formula  symmetry  system  method  long-wave refractive index by independent particles  long-wave birefringence by independent particles  expt.
CrCaSb  #129  gap: HSE06, wavelength: 589, thickness: 500  r2SCAN+rVV10 with independent particles and HSE06's gap, at long wavelengths  3.57  0.114  -
Y₂BaTe₄  #62  gap: HSE06, wavelength: 589, thickness: 500  r2SCAN with independent particles and HSE06's gap, at long wavelengths  2.71  0.058  -
C42H22O2N6S8  P-1  gap: HSE06, wavelength: 589, thickness: 500  r2SCAN with independent particles and HSE06's gap, at long wavelengths  2.26  1.223  -
CdAg₂O₄  #88  gap: HSE06, wavelength: 589, thickness: 500  r2SCAN with independent particles and HSE06's gap, at long wavelengths  2.78  0.367  -
γ-indium monoselenide  #160  gap: G0W0, wavelength: 589, thickness: 500  r2SCAN+rVV10 with independent particles and G0W0's gap, at long wavelengths  2.69  0.158  -
Mn2SiO4  Fddd  gap: HSE06, wavelength: 589, thickness: 500  r2SCAN with independent particles and HSE06's gap, at long wavelengths  1.85  0.027  Mn2SiO4 (Pnma): size of the birefringence 0.0423 (at 589 nm, immersion); Mn2SiO4 (tephroite, Pnma): refractive index 1.786 (at 589 nm)
AlGaMg₆Li₆P₈  #216  gap: own, wavelength: 1030, thickness: 500  r2SCAN with independent particles and r2SCANh's gap, at long wavelengths  2.53  0.000  -